Simulation summary

* potassium calcium bismuth oxide K3Ca2BiO6 (C2/m), temperature: 300, mass of: K, mass: 133.0: Boltzmann equation in r2SCAN, with K's mass set to 133 directionally averaged κ_L at 300 K from the r2SCAN phonon BTE with one element's mass altered 2.88 W/mK, largest principal value of the r2SCAN BTE lattice thermal conductivity tensor at 300 K with the mass of one element artificially altered 3.13 W/mK, lowest directional κ_L at 300 K (r2SCAN, phonon BTE, mass of one element altered) 2.68 W/mK, ratio of κ_ph along the most conductive direction to that along the least conductive at 300 K with one element assigned a different mass (Boltzmann transport, r²SCAN meta-GGA) 1.17, orientationally averaged lattice thermal conductivity κ_l at 300 K with monoisotopic elements and mass substitution on one species (Peierls–Boltzmann equation, r2SCAN) 2.92 W/mK, average phonon linewidth-to-frequency ratio at 300 K from the r2SCAN Boltzmann transport equation with the mass of one element modified 1.71 %
* Mo-Tc compound Mo7Tc (P4/mmm), (101) face: DFT (r2SCAN) E_surf 3.10 J m⁻²
* potassium zirconium fluoride KZrF5 (P21/c): PBE0 V/N 16.9 Å^3/atom; vs measured: KZrF5 (P-1): volume 13.64 Å³/atom (293 K, diffraction)
* 2H-zinc sulphide: G₀W₀@r2SCAN (with r2SCAN's spin-orbit coupling added) calculated direct bandgap E_g,dir (G0W0 with SOC) 3.75 eV, calculated direct QP gap minus fundamental QP gap (G_0W_0, SOC included) 0.00 eV
* barium strontium uranium oxide Ba2SrUO6 (Fm-3m): DFT (r2SCAN) formation energy -3.27 eV/atom; vs measured: Ba2SrUO6 (perovskite type): formation enthalpy -3257.3 kJ/mol, or -3.376 eV/atom (298.15 K, solution calorimetry)
* La4O4SeS2 (Amm2), temperature: 300: Boltzmann equation in the hybrid HSE06 average lattice thermal conductivity at 300 K from the Boltzmann transport equation (HSE06) 6.16 W/mK, smallest principal value of the HSE06 BTE lattice thermal conductivity tensor at 300 K 3.78 W/mK, max-to-min anisotropy ratio of the phonon thermal conductivity at 300 K from HSE06 BTE calculations 2.05, avg. phonon linewidth/frequency (300 K, BTE, HSE06) 1.85 %, HSE06 BTE fraction of phonon thermal conductivity arising from intermode tunneling at 300 K 3.36 %
* zinc beryllium selenide Zn3BeSe4 (P-43m): r2SCAN+rVV10 density 5.15 g/cm3, energy relative to competing phases 16 meV per atom, cohesive energy 3.31 eV/atom
* gadolinium vanadium oxide GdV2O4 (I41/amd): hybrid DFT (HSE06) net magnetic moment μ 0.00 μB per atom
* Fe-Ir compound Fe8Ir (I4/mmm): r2SCAN, from the optical spectrum plasma frequency of the Drude term 5.30 eV
* DyP (Fm-3m): r2SCAN+rVV10 shear elastic modulus 68 GPa, tensile modulus 164 GPa
* zinc iron oxide Zn2Fe7O12 (I41/amd): r2SCAN+U shear elastic modulus 71 GPa, tensile modulus 189 GPa
* Co-Zn compound CoZn2 (I41/amd): DFT (r2SCAN) formation energy -0.02 eV/atom
* famatinite-type Cu3AsSe4: r2SCAN with the coupling to phonons γ (r2SCAN, with SOC correction if any) 5.34 mJ/(mol K²)
* BiSbSeBr (R-3m): Boltzmann equation in the hybrid HSE06+D3 (remark: relaxed again to a c axis 10% shorter than its try's) HSE06 BTE fraction of phonon thermal conductivity arising from intermode tunneling at 300 K 3.51 %, avg. phonon linewidth/frequency (300 K, BTE, HSE06) 2.24 %
* Rh-Sn compound Rh2Sn3 (P63/mmc): DFT (r2SCAN) formation energy -0.40 eV/atom
* angelellite (Fe4O3(AsO4)2): r2SCAN+U shear elastic modulus 66 GPa, tensile modulus 169 GPa
* magnesium vanadium oxide Mg6VO8 (I4/mmm): r2SCAN+U net magnetic moment μ 0.00 μB per atom
* Ti-Mn-Fe-Co compound Ti3MnFe2Co2 (R-3m): DFT (r2SCAN) formation energy -0.28 eV/atom
* InSiS3 (P-31m): strained cells' stresses (r2SCAN) P-wave modulus (AMSET input) 45 GPa
* InS (R3m): r2SCAN with the gap of HSE06, with independent particles largest principal refractive index at 1550 nm 2.71
* Y3GeSe2 (Immm): DFT (r2SCAN) line resistivity at 8 nm linewidth and 300 K (square cross-section, r2SCAN with any spin-orbit coupling correction) 33.0 uOhm cm, r2SCAN Drude scattering time τ of electrons at 300 K, including any SOC correction 15.0 fs, ρ_ph(77 K) from Ziman's formula (r2SCAN, with any SOC correction) 3.00 uOhm cm, ħω_p (r²SCAN) 4.04 eV, phonon-limited TCR at 300 K (r2SCAN, including any SOC correction) 0.362 % per K, resistivity anisotropy ρ_max/ρ_min (r2SCAN, with any spin-orbit correction) 1.23
* copper magnesium indium telluride CuMgInTe3 (C2221): hybrid DFT (HSE06) net magnetic moment μ 0.00 μB per atom
* hafnium tantalum silicide HfTa3Si2 (Fmm2): DFT (r2SCAN) shear elastic modulus 130 GPa, tensile modulus 323 GPa
* Sr-Ca-Mg compound SrCa2Mg (P4mm): DFT (r2SCAN) formation energy -0.02 eV/atom
* BiSnSbO6 (P312): DFT (r2SCAN) net magnetic moment μ 0.00 μB per atom
* Y6WO12 (R-3): r2SCAN, of the electrons alone, at long wavelengths real part of the refractive index 2.051, optical birefringence 0.052
* scandium iridium boride Sc2Ir6B (Fm-3m), (110) face: DFT (r2SCAN) E_surf 2.70 J m⁻²
* B2 YMg (Pm-3m), (210) surface: DFT (r2SCAN) E_surf 1.12 J m⁻²
* La-Cu-Bi compound La3Cu3Bi4 (I-43d): DFT (r2SCAN) formation energy -0.77 eV/atom
* Hf5O2N5(20-3) surface (C2/m): DFT (r2SCAN) E_surf 1.71 J m⁻²
* hafnium vanadium bromide HfVBr6 (P-31m): r2SCAN+U with the gap of HSE06, with independent particles imaginary part of the film's refractive index at 248 nm 0.63, 248 nm refractive index (RI) of the film 2.45
* Mg3In2Se6 (C2/m), (10-1) surface: DFT (r2SCAN) ionization energy 5.76 eV